With PET-OMAD-S (machine-learned potential), we obtain for chalcopyrite-type CuPN$_{2}$ a formation energy from the elements of -0.29 eV atom⁻¹.
With PBEsol, we obtain for MnAu$_{5}$ (space group Amm2) (remark: not the ground state) a formation energy from the elements of 0.02 eV atom⁻¹.
Calculations on Li$_{3}$PdGa$_{2}$Al$_{3}$ (space group P$\bar{6}$2m) with r2SCAN-L yield an atomic volume of 15.3 Å³/atom.
Calculations on InSb (indium monoantimonide) (space group Pmna) (+1.5% uniaxial strain along [001]) with PBEsol yield an atomic volume of 27.5 Å³/atom. Measurements on unstrained InSb (F-43m) find a volume of 33.98 Å³/atom (diffraction).
With PBEsol, we obtain for CrPt9Ag2 (space group P4/mmm) a formation energy from the elements of -0.06 eV atom⁻¹.
Calculations on Y6Rh2Al5InGe4 (space group Amm2) with PBEsol yield an electronic DOS in a window of about ±0.4 eV centered on the Fermi energy of 0.309 states/eV per atom.
With PBEsol, we obtain for RuW3Ni2Co2Al8 (space group Fmmm) a bulk modulus of 188 GPa.
With PBEsol, we obtain for BaMgIn$_{3}$ (space group I$\bar{4}$m2) (-0.75% uniaxial strain along [100]) an atomic volume of 28.2 Å³/atom.